MgCu2SiS4 (space group Pmn21), Sb substituting for Si, 1 in 4 by GW (G₀W₀@r2SCAN) => computed largest energy gap near the Fermi level 1.095 eV, computed energy separation between the highest filled and lowest empty states 0.740 eV [experimental value: undoped MgCu2SiS4 (Pmn21): band gap 3.2 eV (powder, UV/Vis/NIR diffuse reflectance)]
Sc4InS2 (space group P2_1/m) by DFT-r2SCAN => unit-cell parameter a 3.687 Å, lattice constant b 12.63 Å, c 6.457 Å
MnAuCuAl (space group F-43m) by DFT-PBEsol => D(E) averaged from about 0.4 eV below to about 0.4 eV above E_F 0.361 states/eV per atom, spin polarization P close to the Fermi level -14.95 %, highest spin magnetic moment among all atomic sites 3.515 μB
Fe4Pd3Ni (space group C2/m) by SevenNet-0 (machine-learned potential) => lowest optical phonon frequency at Γ (imaginary shown as negative) -45.54 cm^-1
Ta3Ru2Al (space group P4/mmm), (110) surface, 8.4 Å film by vdW-DF-C09 => workfunction 4.3 eV
CaMo2Ge2C (space group P4/mmm), neutral Ca-on-Mo antisite, 24 atoms/cell by DFT-HSE06 => D(E) averaged from about 0.4 eV below to about 0.4 eV above E_F 0.303 states/eV per atom
ScGa3Al2N6 (space group P-4m2), Zn on the Ga site (site 1 of 2), 1-in-12 replacement by DFT-PBEsol (remark: doubtful) => total magnetization of the cell 0.331 μB, highest spin magnetic moment among all atomic sites 0.076 μB
ZrPS (space group C2/m), neutral Zr self-interstitial, 30 atoms per supercell, pure elements as reference by DFT-r2SCAN => formation energy 0.8 eV
TaNb7As3P5 (space group C2), neutral vacancy on the As sublattice (next to 4 Nb and 2 Ta), 32 atoms per supercell, pure elements as reference by optB88-vdW (remark: doubtful: it includes the strain energy of another functional's geometry) => formation energy 3.5 eV
Mn3Co2 (space group C2/c), (001) surface, 5.8 Å film by PBEsol+SOC (remark: doubtful) => E_surf 3.7 J/m2
ScHfZr6 (space group Amm2), neutral Sc-on-Zr antisite (site 2 of 4), 32-atom cell, from the pure elements by r2SCAN+D3(BJ)-ATM+SOC (remark: doubtful: it includes the strain energy of another functional's geometry) => formation energy -0.1 eV
YGa3Al2 (space group P-3m1), (10-10) surface, 11.7 Å film by DFT-r2SCAN => workfunction 4.2 eV
Zr4GaSi (space group I422) by DFT-HSE06 => bulk modulus B 122 GPa
(10-10)-oriented Bi2SbTe surface (space group R-3m), 8.0-Å-thick slab by HISS => workfunction 4.5 eV
GaAl2PSb2 (space group Imm2), (100) surface, 10.5 Å film by MS1 (remark: doubtful: it includes the strain energy of another functional's geometry) => E_surf 0.6 J/m2
Pb2CdSSe2 (space group Imm2), neutral vacancy on the Pb sublattice (site 1 of 2), 30 atoms per supercell, pure elements as reference by r2SCAN+rVV10 => formation energy 2.3 eV
(100)-oriented ScAl2Si surface (space group I-4m2), 7.7-Å-thick slab by DFT-PBEsol => D(E) averaged from about 0.2 eV below to about 0.2 eV above E_F 0.550 states/eV per atom
(100)-oriented BaSr8Ca4 surface (space group I4/m), 7.4-Å-thick slab by SevenNet-l3i5 (machine-learned potential) => E_surf 0.2 J/m2
zinc-blende boron nitride, Pt on the B site, 1-in-27 replacement by mBEEF (remark: doubtful: differences from other cells or methods may come from unequal k-meshes, smearings or other settings) => highest spin magnetic moment among all atomic sites 1.308 μB
TiAuAl2 (space group P4/mmm), neutral vacancy on the Ti sublattice, 32 atoms/cell by DFT-PBEsol => D(E) averaged from about 0.4 eV below to about 0.4 eV above E_F 0.499 states/eV per atom
CaMoO4 (space group C2/m), Lu substituting for Ca (site 1 of 2), 1 in 4 by DFT-PBEsol => computed largest energy gap near the Fermi level 3.696 eV, computed energy separation between the highest filled and lowest empty states 0.000 eV [experimental value: undoped CaMoO4 (tetragonal scheelite, I41/a): band gap 3.79 eV (powder, UV-vis diffuse reflectance)]
Mn3Co3Si2 (space group R3m), (11-20) surface, 3.9 Å film by HSE03 => D(E) averaged from about 0.2 eV below to about 0.2 eV above E_F 0.280 states/eV per atom, highest spin magnetic moment among all atomic sites 4.236 μB
SnBr2 (tin(II) bromide) (space group P6_3/m), (0001) slab, 8.8-Å-thick slab by DFT-r2SCAN => computed bandgap energy 3.3 eV [experimental value: bulk SnBr2 (Pnma): band gap 3.4 eV]
Pd3PtZnCd (space group I4/mmm) by r2SCAN+SOC => formation enthalpy -0.3 eV per atom